DFT results

Experimentally, Ge (Fd-3m) at ambient pressure has a highest zone-centre phonon of 301 cm⁻¹ (Raman spectroscopy). Calculations on BC8 germanium (external pressure of 1 GPa) with GFN1-xTB (tight binding) (remark: without LO-TO splitting) yield a highest phonon wavenumber at q = 0 (without LO–TO splitting) of 229 cm⁻¹.

With MACE-MPA-0 (machine-learned potential), we obtain for LaScO3 (lanthanum scandate) (space group P-3m1, #164) (remark: without LO-TO splitting) a highest phonon wavenumber at q = 0 (without LO–TO splitting) of 608 cm⁻¹.

In the lab, BP (F-43m) shows a highest zone-centre phonon of 794 cm⁻¹ (zinc blende, 300 K, Raman scattering). With r2SCAN, we obtain for cubic boron phosphide (remark: without LO-TO splitting) a highest phonon wavenumber at q = 0 (without LO–TO splitting) of 818 cm⁻¹.

Calculations on the hafnium titanium boride HfTiB4 (space group P6/mmm, #191) ([0001] axis strained uniaxially by +3.6%) with MACE-MPA-0 (machine-learned potential) (remark: without LO-TO splitting) yield a highest phonon wavenumber at q = 0 (without LO–TO splitting) of 790 cm⁻¹.

With PBE, we obtain for Rb2FBr (space group P4/mbm, #127) (external pressure of 2 GPa) (remark: without LO-TO splitting) a highest phonon wavenumber at q = 0 (without LO–TO splitting) of 226 cm⁻¹.

With EAM (force field), we obtain for hcp gold (space group P63/mmc, #194) ((11-20)-plane biaxial strain: +0.8%) (remark: without LO-TO splitting) a highest phonon wavenumber at q = 0 (without LO–TO splitting) of 123 cm⁻¹.

With MACE-MPA-0 (machine-learned potential), we obtain for the hafnium niobium oxide HfNbO4 (space group Pmn21, #31) (remark: without LO-TO splitting) a highest phonon wavenumber at q = 0 (without LO–TO splitting) of 668 cm⁻¹.

Calculations on SnSi3CGe3 (space group Pmm2, #25) with PET-OMAD-S (machine-learned potential) (remark: without LO-TO splitting) yield a highest phonon wavenumber at q = 0 (without LO–TO splitting) of 704 cm⁻¹.

Calculations on Ge7Si (space group Pmm2, #25) with GFN1-xTB (tight binding) (remark: without LO-TO splitting) yield a highest phonon wavenumber at q = 0 (without LO–TO splitting) of 310 cm⁻¹.

Calculations on WMo2 (space group Fmmm) (-1.5% biaxial strain in the (001) plane) with PBE (remark: without LO-TO splitting) yield a highest phonon wavenumber at q = 0 (without LO–TO splitting) of 233 cm⁻¹.

Calculations on zincblende iron mononitride ((001)-plane biaxial strain: +1%) with r2SCAN (remark: without LO-TO splitting) yield a highest phonon wavenumber at q = 0 (without LO–TO splitting) of 656 cm⁻¹.

Calculations on BiGa2AlP4 (space group Pm) with PET-OMat-S (machine-learned potential) (remark: without LO-TO splitting) yield a highest phonon wavenumber at q = 0 (without LO–TO splitting) of 412 cm⁻¹.